Calculated properties

According to GFN1-xTB (tight binding), AlB3N3P (P3m1, trigonal) (under 1 GPa) has an average DOS within approximately ±0.2 eV of the Fermi level of 0.059 states/eV per atom. According to DFT-PBE, Mn3Pd3AsP2 (P-62m, hexagonal) (in the unit cell of Mn3Ni3AsP2) has a net magnetic moment μ of 0.80 Bohr magnetons per atom. According to EAM (force field), the Fe-Co-Ni compound Fe2Co2Ni (I4mm, tetragonal) has a lowest zone-center optical phonon frequency (negative if imaginary) of 120.4 cm⁻¹. At the DFT-PBE level, SnMoO4F2 (Pmmm) (at 4 GPa) shows a longest F–neighbour distance in the first coordination sphere of 2.045 Å and a relative volume variation of -2.832 %. At the DFT-PBE level, zirconium tungsten molybdenum nitride (Zr3WMo2N6) (P3m1, trigonal) (under 20 GPa) shows a mean atomic volume of 10.6 Å3/atom. At the DFT-PBE level, La2ZnTi3O10 (I-4m2) (+0.5% biaxial strain in the (001) plane) shows a unit cell dimension a of 3.860 Å, a length of lattice vector c of 27.20 Å, a crystallographic density D_x of 5.299 g/cm3, a mean NN distance of 1.992 Å, a minimum first-shell distance around La of 2.507 Å and a longest La–neighbour distance in the first coordination sphere of 2.925 Å. According to DFT-PBEsol, strontium hafnium titanium oxide (Sr2HfTiO6) (I4/m, tetragonal) ((001)-plane biaxial strain: -1.5%) has a mean atomic volume of 12.4 Å3/atom. According to PET-OMat-S (machine-learned potential), CaMgTa2N4 (I-4m2) (-2.25% biaxial strain in the (001) plane) has a ΔE vs. the undeformed cell of 21.54 meV/atom and an average in-plane stress (tensile positive) of -14.62 GPa. At the DFT-PBE level, SiGe9 (Imm2, orthorhombic) shows a bulk modulus B_0 of 62 GPa. According to DFT-r2SCAN, Ga2B3N4P (Imm2) has a calculated VBM–CBM gap of 1.25 eV. According to DFT-r2SCAN, TiSiC2 (R3m) (+1% biaxial strain in the (0001) plane) has a m_h* (harmonic average over directions) of 1.354 m_e, a ΔE vs. the undeformed cell of 2.993 meV/atom and an average in-plane stress (tensile positive) of 4.014 GPa. According to PET-OMat-S (machine-learned potential), Zr5SiN8 (I-4, tetragonal) (remark: without LO-TO splitting) has a highest-frequency Γ mode without LO–TO splitting of 774 cm⁻¹. At the DFT-PBEsol level, tetragonal TiH2 shows a unit cell dimension a of 3.177 Å, a length of lattice vector c of 4.136 Å, a crystallographic density D_x of 3.968 g/cm3 and a mean NN distance of 1.895 Å. Experimentally, it has a = 3.193, c = 4.267 Å (diffraction) and a density of 3.9 g/cm³ (tetragonal). According to MEAM (force field), the Co-Cu compound Co9Cu5 (P3m1, trigonal) (under biaxial strain of -2.4% in the (0001) plane, other dimensions fixed) has a ΔE vs. the undeformed cell of 19.79 meV/atom and an average in-plane stress (tensile positive) of -12.39 GPa. According to r2SCAN+D4, CuAu-ordered GaAlAs2 (P-4m2) (+1.5% uniaxial strain along [100]) has an electron effective mass of 0.16 m_e. According to DFT-PBEsol, the Ru-Co-Ni compound RuCo2Ni (P3m1, trigonal) has a net magnetic moment μ of 0.78 Bohr magnetons per atom. According to PET-MAD-S 1.6 (machine-learned potential), Hf4Zr4C3N5 (Cm, monoclinic) has a Voigt–Reuss–Hill shear modulus of 153.5 GPa, a modulus of elasticity (Hill average) of 370.1 GPa, a ν_H of 0.205, an isotropic aggregate V_P of 6.420 km s⁻¹, a polycrystalline transverse sound velocity of 3.910 km s⁻¹ and a θ_D from the mean sound velocity of 557.9 K. According to PBE+U, cesium vanadium oxide (Cs4V5O12) (P-3m1, trigonal) has a largest local spin magnetic moment μ_spin of 2.600 μ_B. According to DFT-r2SCAN, VMoGeSi3 (Amm2, orthorhombic) has an average DOS within approximately ±0.2 eV of the Fermi level of 0.345 states/eV per atom. According to MACE-MPA-0 (machine-learned potential), orthorhombic YCrO3 ((001)-plane biaxial strain: -1%) (remark: not the ground state) has a ΔE vs. the undeformed cell of 2.310 meV/atom and an average in-plane stress (tensile positive) of -3.259 GPa. At the HSE06@PBE level, gallium aluminum nitride (GaAl2N3) (Cm, monoclinic) (+2% uniaxial strain parallel to [100]) shows a calculated VBM–CBM gap of 4.31 eV. Experimentally, GaAl2N3 (alloy, P63mc) has a band gap of 4.87 eV (film, optical transmittance and reflectance). At the PBEsol0 level, rock-salt BaTe (Fm-3m) shows a calculated VBM–CBM gap of 2.73 eV. According to DFT-PBEsol, CeB3C3 (R3m) (-1.5% biaxial strain in the (0001) plane) has a mean atomic volume of 9.3 Å3/atom. According to PBE+SOC, marcasite-type RuAs2 (Pnnm, orthorhombic) (uniaxial ε_[010] = +1.5%, ε_⊥ = 0) has an electron effective mass of 0.84 m_e. According to DFT-PBE, NiAs-type SnCu (P63/mmc) (-4.5% uniaxial strain along [0001]) has a lowest zone-center optical phonon frequency (negative if imaginary) of 108.5 cm⁻¹. At the DFT-PBEsol level, europium gallium oxide (EuGaO3) (C2/m, monoclinic) (+1.6% uniaxial strain parallel to [100]) shows an average DOS within approximately ±0.2 eV of the Fermi level of 0.875 states/eV per atom, a spin polarization near the Fermi level of 100 %, a largest local spin magnetic moment μ_spin of 5.973 μ_B, a ΔE vs. the undeformed cell of 1.278 meV/atom and a stress along the uniaxial loading direction (positive for tension) of 1.883 GPa. According to MACE-MPA-0 (machine-learned potential), Ni2AuSn (F-43m) (remark: without LO-TO splitting) has a highest-frequency Γ mode without LO–TO splitting of 161 cm⁻¹. At the TPSS level, lanthanum bismuth aluminum oxide (LaBiAl2O6) (P-3m1, trigonal) shows a calculated VBM–CBM gap of 2.22 eV. According to DFT-PBEsol, PbSiP2 (P3m1) has a crystallographic density D_x of 4.720 g/cm3, a mean NN distance of 2.352 Å, a unit cell dimension a of 3.724 Å, a length of lattice vector c of 8.708 Å and a first-shell ⟨d⟩ at the P site of 2.315 Å. According to DFT (LDA), lanthanum yttrium aluminum oxide (LaYAl2O6) (R32, rhombohedral) ((0001)-plane biaxial strain: -0.5%) has an electron effective mass of 1.28 m_e. At the DFT-PBE level, Cd4ZnS5 (Imm2) (remark: doubtful) shows an ε_s of 10.2. At the HSE06@PBE level, zirconium platinum sulfide (ZrPtS4) (P2/m, monoclinic) (uniaxial ε_[010] = +2.4%, ε_⊥ = 0) (remark: doubtful: the step to a band edge, which was taken from another method's bands, may not hold here) shows a calculated VBM–CBM gap of 1.19 eV.